Simulation summary

purple plague (AuAl2) (Fm-3m), P = 2.5 GPa by GGA-PBEsol => electron-phonon coupling strength λ 0.323, electronic mean free path at T = 300 K 19.15 nm
CrB-type CaSi by GGA-PBEsol => electron-phonon coupling strength λ 0.258, electronic mean free path at T = 300 K 8.558 nm
LiIn (Pm-3m), in the LiAg lattice by r²SCAN => electron-phonon coupling strength λ 0.320, electronic mean free path at T = 300 K 20.27 nm
rock salt LaTe (Fm-3m) by r²SCAN => electron-phonon coupling strength λ 0.499, electronic mean free path at T = 300 K 4.884 nm
Na (Im-3m), under +6.75% shear between [110] and [001] by GGA-PBEsol => electron-phonon coupling strength λ 0.191, electronic mean free path at T = 300 K 37.47 nm; vs expt.: unstrained Na (Im-3m): electron–phonon coupling constant = 0.16 (recommended thermodynamic lambda)
Ta (Im-3m) by GGA-PBEsol => electron-phonon coupling strength λ 0.942, electronic mean free path at T = 300 K 3.710 nm; vs expt.: electron–phonon coupling constant = 0.65 (empirical value)
AuCu3-type YIn3 (Pm-3m), at 6 GPa by GGA-PBEsol => electron-phonon coupling strength λ 0.376, electronic mean free path at T = 300 K 11.97 nm
A15 Mo3Al (Pm-3n), P = 3 GPa by GGA-PBEsol => electron-phonon coupling strength λ 0.283, electronic mean free path at T = 300 K 8.461 nm
CsCl-type TiRu by GGA-PBEsol => electron-phonon coupling strength λ 0.140, electronic mean free path at T = 300 K 34.14 nm
fcc Ca, under +4.5% shear between [001] and [110] by r²SCAN => electron-phonon coupling strength λ 0.125, electronic mean free path at T = 300 K 24.49 nm
CdPd (P-6m2) by r²SCAN (remark: doubtful) => electron-phonon coupling strength λ 0.234
3R-CaSi2, under uniaxial strain of -2.4% in the [1-100] direction by GGA-PBEsol => electron-phonon coupling strength λ 0.156, electronic mean free path at T = 300 K 14.34 nm
MgSc (Pm-3m), on the lattice of MgLa by GGA-PBEsol (remark: doubtful) => electron-phonon coupling strength λ 0.593
B1 HfC by GGA-PBEsol => electron-phonon coupling strength λ 0.177, electronic mean free path at T = 300 K 24.21 nm
Nb (Im-3m) by GGA-PBEsol => electron-phonon coupling strength λ 1.388, electronic mean free path at T = 300 K 2.737 nm; vs expt.: electron–phonon coupling constant = 1.03 (tunnelling, fully oxidized Al barrier junction, conventional tunnel junction)
LuS (Fm-3m), in the ScS lattice by GGA-PBEsol => electron-phonon coupling strength λ 0.537, electronic mean free path at T = 300 K 6.912 nm
CrB-type NbB (Cmcm) by GGA-PBEsol => electron-phonon coupling strength λ 0.231, electronic mean free path at T = 300 K 17.03 nm
CsCl-type LuAu by r²SCAN => electron-phonon coupling strength λ 0.485, electronic mean free path at T = 300 K 6.317 nm
rock-salt TiN (Fm-3m) by GGA-PBEsol => electron-phonon coupling strength λ 0.671, electronic mean free path at T = 300 K 4.358 nm
C15 LaPt2 by r²SCAN => electron-phonon coupling strength λ 0.210, electronic mean free path at T = 300 K 10.02 nm
hcp Y, (11-20)-plane biaxial strain: -0.75% by r²SCAN => electron-phonon coupling strength λ 0.718, electronic mean free path at T = 300 K 2.004 nm; vs expt.: unstrained Y (α, P63/mmc): electron–phonon coupling constant = 0.3
rock-salt ZrN (Fm-3m), +2.25% shear strain between [110] and [001] by GGA-PBEsol => electron-phonon coupling strength λ 0.690, electronic mean free path at T = 300 K 6.109 nm; vs expt.: unstrained ZrN (Fm-3m): electron–phonon coupling constant = 0.627 (by McMillan's formula from the critical temperature)
LaMg2 (Fd-3m), on the lattice of LaAl2 by r²SCAN => electron-phonon coupling strength λ 0.546, electronic mean free path at T = 300 K 4.334 nm
γ-TiCu, (110)-plane biaxial strain: -1.2% by GGA-PBEsol => electron-phonon coupling strength λ 0.282, electronic mean free path at T = 300 K 6.911 nm